Calculated properties

Within HISS, CrC (space group Fm-3m) is found to have a volume of 9.0 Å³ per atom.

Within DFT (PBEsol), HfTa2W3 (space group Amm2) is found to have a volume of 17.0 Å³ per atom.

Within WC, GaAgGeSe4 (space group I-4) (under uniaxial strain of +2.4% in the [100] direction) is found to have a volume of 24.6 Å³ per atom.

ZnNa2GeSe4 (space group Pc) was studied in DFT (r2SCAN), where its volume equals 26.5 Å³ per atom.

Within rSCAN, K2TeCl4 (space group I4/mmm) is found to have a volume of 30.7 Å³ per atom.

Within DFT (r2SCAN), In3AlAsSb3 (space group Pmm2) is found to have a volume of 31.8 Å³ per atom.

Within hybrid DFT (HSE06), Ru2BaBP (space group I4mm) is found to have a volume of 18.6 Å³ per atom.

Within hybrid DFT (HSE06), BiTlSTe (space group R3m) is found to have a volume of 31.5 Å³ per atom.

InRhHf4 (space group P4/mmm) (biaxially strained by +1.2% in the (001) plane) was studied in PET-OMAD-S (machine-learned potential), where its volume equals 20.1 Å³ per atom.

Within DFT (r2SCAN), CdBaH2O2F2 (space group Pm) is found to have a volume of 14.3 Å³ per atom.

Within Stillinger-Weber (force field), Cd5Hg3S8 (space group P3m1) is found to have a volume of 24.9 Å³ per atom.

Within DFT (PBEsol), K6B2Sb2AsP (space group P1) is found to have a volume of 32.6 Å³ per atom.

Within BLYP, Nb6CN2 (space group P-31m) is found to have a volume of 14.3 Å³ per atom.

Within DFT-LDA, PbCs2Cl2At2 (space group I4/mmm) is found to have a volume of 41.0 Å³ per atom.

Within DFT-LDA, Ba2TaSnO6 (space group Fm-3m) is found to have a volume of 14.5 Å³ per atom.

Within DFT (PBEsol), Ba2CaS3 (space group Immm) is found to have a volume of 28.6 Å³ per atom.

Within SCAN+rVV10, Nb2TaB6 (space group R-3m) is found to have a volume of 9.1 Å³ per atom.

Within DFT-LDA, SrSiO3 (space group R-3) is found to have a volume of 11.3 Å³ per atom. In the lab, SrSiO3 (C2/c) shows a volume of 14.87 Å³/atom (293 K, diffraction).

Within MS1, NbBiBa2O6 (space group R-3) (biaxially strained by +1% in the (0001) plane) is found to have a volume of 16.1 Å³ per atom.

Within vdW-DF-C09, AlTiIrNb (space group F-43m) (remark: not the ground state) is found to have a volume of 15.5 Å³ per atom.

Within DFT-LDA, MoV2Te6 (space group C2/m) (under uniaxial strain of -0.75% in the [010] direction) is found to have a volume of 23.8 Å³ per atom.

Within r²SCAN+D3(BJ)-ATM, Zn3S2Se (space group P63mc) is found to have a volume of 20.4 Å³ per atom.

Within hybrid DFT (HSE06), GePb8C (space group R3m) is found to have a volume of 34.8 Å³ per atom.

CrSiTe3 (space group R-3) (under uniaxial strain of +0.8% in the [1-100] direction) was studied in r²SCAN+D3(BJ), where its volume equals 27.8 Å³ per atom.